Calculated properties

We ran rev-vdW-DF2 on ZrPdSe4 [P2/m] (ε_[001] = +1.2%, uniaxial) and found that its maximum distance from Se to its first-shell neighbors is 2.698 angstrom and its mean transverse strain ε_trans is -0.370 %. We ran rSCAN on S [P3121] and found that its volume is 26.6 Å3/atom. In experiments on S (Fddd), the volume is 26.15 Å³/atom (293 K, diffraction). When PtPd2NiSi4 [Pm] ((001)-plane biaxial strain: +1.5%) is calculated with SevenNet-l3i5 (machine-learned potential), the strain-induced change in total energy is 2.991 meV atom⁻¹ and the half-trace of the in-plane stress tensor (compression negative) is 2.185 GPa. When CsRbZrI6 [F-43m] is calculated with r2SCAN (remark: doubtful: it includes the strain energy of another functional's geometry), the ΔE_f is -1.61 eV per atom. We ran PBEsol on NbReGe2Si2 [Cm] ((001)-plane biaxial strain: -1%) and found that its a is 8.631 angstrom, its unit-cell parameter b is 3.219 angstrom, its length of lattice vector c is 6.587 angstrom, its mass density is 9.389 g/cm³, its mean nearest-neighbor separation is 2.627 angstrom and its minimum first-shell distance around Ge is 2.629 angstrom. We ran r2SCAN on KIn2CP [P4mm] and found that its a is 4.305 angstrom, its length of lattice vector c is 6.899 angstrom, its mass density is 4.049 g/cm³ and its mean nearest-neighbor separation is 2.499 angstrom. When NbSiC2 [P3m1] is calculated with r2SCAN, the mass density is 4.901 g/cm³, the mean nearest-neighbor separation is 1.957 angstrom, the a is 3.231 angstrom, the length of lattice vector c is 21.74 angstrom and the ⟨d_NN⟩ (Nb site, 4-fold coordination) is 2.069 angstrom. When W is calculated with r2SCAN, the volume is 16.0 Å3/atom. Experiment gives it a volume of 15.85 Å³/atom (diffraction). When Mn2Co3Ni3 [P-4m2] is calculated with TPSS, the net magnetization is 1.36 μ_B/atom. When GeSi3 [P3m1] (+2.4% biaxial strain in the (0001) plane) is calculated with Tersoff (force field), the lowest optical phonon frequency at Γ (imaginary shown as negative) is 138.3 cm⁻¹. When CoNi4Al5 [P4/mmm] (+1% uniaxial strain along [100]) is calculated with PET-MAD-S 1.6 (machine-learned potential), the volume is 11.7 Å3/atom. When NiAs-type NbS [P63/mmc] ((0001)-plane biaxial strain: +1%) is calculated with r2SCAN, the lowest optical phonon frequency at Γ (imaginary shown as negative) is 146.9 cm⁻¹. When Ge2ZrTiO6 [I4mm] (at 10 GPa) is calculated with HSE06, the theoretical minimum direct energy gap is 3.269 eV. When GaN ((0001)-plane biaxial strain: +2.4%) is calculated with r2SCAN, the strain-induced change in total energy is 17.09 meV atom⁻¹ and the half-trace of the in-plane stress tensor (compression negative) is 9.634 GPa. We ran PBE on NbWMoC3 [P-6m2] (P-6m2 configuration, 14% heteroatomic pairs) and found that its volume is 10.8 Å3/atom. We ran r2SCAN on In2Ga3P5 [R3m] and found that its ΔE_f is -0.42 eV per atom.